First-principles data

PBEsol run on Nb2Ni (I4/mcm), (100) in-plane biaxial strain of +0.8% finished: cell volume per atom = 15.4 Å^3/atom
PBEsol run on chalcopyrite AgGaS2 finished: cell volume per atom = 20.9 Å^3/atom; vs observed: volume = 21.30 Å³/atom (diffraction)
MACE-MPA-0 (machine-learned potential) run on YRu (P63/mmc) finished: cell volume per atom = 23.7 Å^3/atom
PET-OMat-S (machine-learned potential) run on kotulskite (PdTe), [0001] axis strained uniaxially by -2.25% finished: cell volume per atom = 21.9 Å^3/atom; vs observed: unstrained PdTe (P63/mmc): volume = 21.17 Å³/atom (diffraction)
r2SCAN+rVV10 run on PdNi2Ge4 (R-3m) finished: cell volume per atom = 15.0 Å^3/atom
HSE06 run on MgTiN2 (R-3m) finished: cell volume per atom = 9.7 Å^3/atom
r2SCAN run on MnCo5 (P-62m) (remark: doubtful) finished: cell volume per atom = 11.3 Å^3/atom
r2SCAN run on Na2SO4 (I-42m) finished: cell volume per atom = 15.9 Å^3/atom; vs observed: Na2SO4 (Cmcm): volume = 12.57 Å³/atom (diffraction)
optB88-vdW run on LiAgAsCl6 (C2) finished: cell volume per atom = 24.5 Å^3/atom
vdW-DF-cx run on HfV3Ga2C2 (P3m1) finished: cell volume per atom = 12.7 Å^3/atom
WC run on Zr2PdAu (Fm-3m) finished: cell volume per atom = 18.9 Å^3/atom
r2SCAN run on Au2Sn (I4/mmm) finished: cell volume per atom = 20.1 Å^3/atom
LDA run on BaSrCdF6 (Imm2) finished: cell volume per atom = 15.3 Å^3/atom
r2SCAN run on CsRbAl2S4 (C2), [010] axis strained uniaxially by -3% finished: cell volume per atom = 29.6 Å^3/atom
PBEsol run on wurtzite-derived Zn3MoN4, (001) in-plane biaxial strain of -1% finished: cell volume per atom = 11.8 Å^3/atom; vs observed: unstrained Zn3MoN4 (Pmn21): volume = 12.33 Å³/atom (295 K, diffraction)
PET-OMAD-S (machine-learned potential) run on ordered In0.75Ga0.25As (P-4m2), (110) in-plane biaxial strain of -0.75% finished: cell volume per atom = 26.7 Å^3/atom
r2SCANh run on beta-Mg2Si, [001] axis strained uniaxially by -1.2% finished: cell volume per atom = 20.9 Å^3/atom; vs observed: unstrained Mg2Si (Fm-3m): volume = 21.22 Å³/atom (diffraction)
PET-OMat-S (machine-learned potential) run on Sc3IrGa5 (P-62m) finished: cell volume per atom = 17.8 Å^3/atom
SevenNet-l3i5 (machine-learned potential) run on Pb2Zn3CdO6 (C2) finished: cell volume per atom = 13.9 Å^3/atom
SevenNet-0 (machine-learned potential) run on KGaTe2 (I4/mcm) finished: cell volume per atom = 33.6 Å^3/atom
AM05 run on CuAl4 (R-3m) finished: cell volume per atom = 15.0 Å^3/atom
r2SCAN run on V2TaNbC4 (P2/m) finished: cell volume per atom = 10.1 Å^3/atom
PET-OMAD-S (machine-learned potential) run on Cs2AgAuTiS4 (C222), pressurized to 1 GPa finished: cell volume per atom = 25.5 Å^3/atom
MACE-MPA-0 (machine-learned potential) run on In5PSb4 (R3m), +3% biaxial strain in the (0001) plane finished: cell volume per atom = 35.4 Å^3/atom
r2SCAN run on BaSe2S (P-421m), -3% uniaxial strain along [100] finished: cell volume per atom = 28.0 Å^3/atom
PBEsol run on FePt2Cu (P4/mmm) finished: cell volume per atom = 13.3 Å^3/atom
HSE06 run on InGa2Sn (Fm-3m) finished: cell volume per atom = 22.9 Å^3/atom
PBEsol run on ordered Ga0.5Al0.5O (R-3m), [1-100] axis strained uniaxially by +2.4% finished: cell volume per atom = 10.5 Å^3/atom
r2SCAN run on ZrGaAl2 (I4/mmm), pressurized to 15 GPa finished: cell volume per atom = 15.7 Å^3/atom
MACE-MPA-0 (machine-learned potential) run on CdZn3Se3Te (Cm) finished: cell volume per atom = 26.8 Å^3/atom
HISS run on B19 TiNi (Pmma) finished: cell volume per atom = 13.2 Å^3/atom; vs observed: TiNi (P21/m): volume = 13.68 Å³/atom (diffraction)
r2SCAN run on In2Al2P3As (R3m), [0001] axis strained uniaxially by +2% finished: cell volume per atom = 23.9 Å^3/atom